HSE06 run on Ge2N2O (Cmc21), (001) in-plane biaxial strain of +1.6% finished: computed smallest direct gap = 4.334 eV
r²SCAN run on Ta5W (P-3m1) finished: near-Fermi-level density of states (DOS, window half-width ≈ 0.2 eV) = 1.093 states/eV per atom
HSE06 run on ordered Sn0.5Ge0.5O2 (Cmmm), (001) in-plane biaxial strain of +3% finished: computed bandgap energy = 2.61 eV
SOGGA11 run on KLi2VO4 (I-42m) (remark: doubtful: it relaxed to a cell whose proportions differ from the given one's by over 8%) finished: hole effective mass (harmonic mean over directions) = 3.541 m₀
MS-B86bl run on BaAlSiN3 (P21) finished: V/N = 12.9 Å^3/atom
PBEsol+DMFT run on PdNiO2 (R-3m), -0.5% biaxial strain in the (0001) plane finished: largest persistent d-electron local moment in the paramagnet = 1.034 μ_B, largest instantaneous d-shell moment m_inst = 1.518 μ_B, quasiparticle mass enhancement = 2.966
PBEsol run on CsMgZn3P3 (Pmm2) finished: lowest zone-center optical phonon frequency (negative if imaginary) = 49.59 1/cm
HSE06 run on Sc2GeC (R3m) finished: lowest zone-center optical phonon frequency (negative if imaginary) = 104.2 1/cm
r2SCAN+SOC run on Na2Ag2Br3I (P4/mmm) finished: average electron effective mass = 0.25 m₀
optB88-vdW run on PtPd3 (P-6m2) finished: near-Fermi-level density of states (DOS, window half-width ≈ 0.2 eV) = 2.276 states/eV per atom, mean carrier speed at the Fermi energy = 2.395 10⁵ m/s
PBEsol+D3 run on Li2BaTe2 (I4/mmm) finished: hole effective mass (harmonic mean over directions) = 0.427 m₀
r2SCAN+SOC run on Ag2MgSnCl6 (R3) finished: V/N = 24.6 Å^3/atom
PBEsol run on Al3PAsSb (P3m1) finished: formation energy = -0.31 eV atom⁻¹
r²SCAN run on Sc2TiN2 (Immm), with the lattice vectors of Sc2ZrN2 finished: λep = 0.567, 300 K electron mean free path = 2.864 nm
mTASK run on AgAlS2 (Pna21), at 6 gigapascals finished: computed smallest direct gap = 4.254 eV; vs lab value: AgAlS2 (chalcopyrite, I-42d) at ambient pressure: band gap 3.13 eV
r²SCAN run on akimotoite (MgSiO3) (R-3) finished: elastic modulus C44 = 111.7 GPa, Poisson's ratio (Hill) = 0.238, longitudinal wave velocity of the polycrystalline aggregate = 10.21 km s⁻¹, speed of sound (shear waves, polycrystal) = 5.987 km s⁻¹, θD^el = 959.3 K; vs lab value: C44 106 GPa (ilmenite structure, 298 K), Poisson's ratio 0.24 (akimotoite), longitudinal speed of sound 10.11 km/s (ilmenite, 298 K, isotropic aggregate (VRH)), transverse speed of sound 5.89 km/s (ilmenite, 298 K, isotropic average from elastic moduli), Debye temperature 943 K (from elastic constants, from the density and sound velocities measured by Weidner and Ito)